Computed values

CaAlSi in P4/nmm, tetragonal was studied in rev-vdW-DF2, where its formation energy per atom equals -0.36 eV atom⁻¹.
CrSn2 in P6222 was studied in DFT-PBEsol (remark: not the ground state), where its calculated energy band gap equals 0.00 eV.
CsLiMgS2 in I-4m2, tetragonal was studied in DFT-r2SCAN, where its V/N equals 24.9 A^3/atom.
MgCdTe2 in R3m was studied in DFT-PBEsol, where its softest optical mode frequency at q = 0 (negative if unstable) equals 31.70 cm-1, its κl,avg (300 K) equals 5.208 W m⁻¹ K⁻¹, its phonon thermal conductivity κph in the plane normal to c at 300 K equals 5.428 W m⁻¹ K⁻¹, its κph ∥ c at 300 K equals 4.768 W m⁻¹ K⁻¹ and its directionally averaged lattice thermal conductivity at 300 K without isotope scattering equals 5.312 W m⁻¹ K⁻¹.
ZrZn2 in P6_3/mmc, hexagonal was studied in PET-OMAD-S (machine-learned potential), where its V/N equals 16.6 A^3/atom. Experimentally, ZrZn2 (Fd-3m) has a volume of 16.86 Å³/atom (diffraction).
Within r2SCAN-L, Au3Cu5 in Cmmm, orthorhombic ((001) biaxial strain, ε = +2.4%) is found to have a calculated energy band gap of 0.00 eV.
ordered SnGe1.5Si0.5N4 in R3m, rhombohedral (under uniaxial strain of -1.5% in the [0001] direction) was studied in DFT-r2SCAN (remark: without LO-TO splitting), where its top zone-centre optical mode equals 917 cm-1.
Within DFT-r2SCAN, Mg4ZnS2Se3 in Imm2 (+0.75% biaxial strain in the (001) plane) (remark: without LO-TO splitting) is found to have a top zone-centre optical mode of 367 cm-1.
Cd5Ag in P-6m2, hexagonal (cell parameters taken from Au5Ag) was studied in vdW-DF (remark: doubtful), where its electronic density of states near the Fermi level (within about 0.2 eV) equals 0.253 states/eV per atom.
Within DFT-r2SCAN, Ta8MnMo in P-1, triclinic (pressurized to 5 GPa) (remark: without LO-TO splitting) is found to have a top zone-centre optical mode of 255 cm-1.
Within DFT-PBEsol, CsIrO2 in P-3m1, trigonal is found to have a c33 of 235.9 GPa, a c44 of 16.56 GPa and a Voigt-Reuss-Hill Poisson ratio ν_VRH of 0.313.
PtAuAl2 in Fm-3m, cubic was studied in DFT-PBEsol, where its V/N equals 15.0 A^3/atom.